Computed values

rhombohedral MnCoAl₂ (space group R-3m)
functional: DFT-r2SCAN
volume: 13.2 Å³ per atom

rhombohedral Ti₁₃Mn₅Cu₆O₄ (space group R-3m), compare: mixture
functional: RPBE
volume in RPBE: 13.22 Å³ per atom
formation energy in RPBE: -0.789 eV per atom
largest moment on an atom in RPBE: 2.36 μB

cubic Na₂NiH₆ (space group Fm-3m)
functional: DFT-HSE06
computed band gap: 4.11 eV

tetragonal Li₄CaSeI₄ (space group I4/mmm)
functional: DFT-r2SCAN
shear modulus: 14 GPa
Young's modulus: 33 GPa

rhombohedral Ni₄FeGeO₈ (space group R3m)
functional: r2SCAN+U
volume: 10.1 Å³ per atom

rhombohedral BaCe₂O₂N₂ (space group R-3m)
functional: DFT-r2SCAN
formation energy: -2.31 eV per atom

triclinic Mg₂SiO₄ (space group P1)
functional: DFT-r2SCAN
shear modulus: 49 GPa
Young's modulus: 100 GPa
lab value: Mg2SiO4 (Pnma): Young's modulus 198 GPa (296 K, from the bulk modulus and Poisson's ratio measured by Chung); Mg2SiO4 (olivine, Pnma): shear modulus 81.3 GPa (300 K)

orthorhombic Li₂BeO₂ (space group Ibam), (121)-oriented surface
functional: DFT-r2SCAN
ionization energy: 4.88 eV

monoclinic LiV₃O₈ (space group P2₁/m)
functional: r2SCAN+rVV10
magnetic moment: 0.00 μB per atom

rhombohedral In₂SnSe (space group R3m)
functional: r2SCAN+rVV10
bulk modulus: 41 GPa

tetragonal CuFeO₂ (space group I-4m2)
functional: r2SCAN+U
formation energy: -1.16 eV per atom
lab value: CuFeO2 (R-3m): formation enthalpy -127.3 kcal/mol, or -1.38 eV/atom (single crystal, 298 K)

orthorhombic CoZnB (space group Cmcm)
functional: DFT-r2SCAN
density: 7.64 g/cm³
energy above competing phases: 79 meV/atom
cohesive energy: 4.24 eV/atom
states at Fermi level: 0.29 per eV per atom

monoclinic TiRuTeO₇ (space group P2₁)
functional: r2SCAN+rVV10
formation energy: -1.78 eV per atom

rhombohedral Sr₂Zn₂SnN₄ (space group R-3m)
functional: DFT-r2SCAN
formation energy: -0.41 eV per atom

trigonal NiAuB (space group P-3m1)
functional: DFT-r2SCAN
formation energy: 0.21 eV per atom

rhombohedral BaGa₂TiO₆ (space group R3m)
functional: DFT-r2SCAN
formation energy: -2.73 eV per atom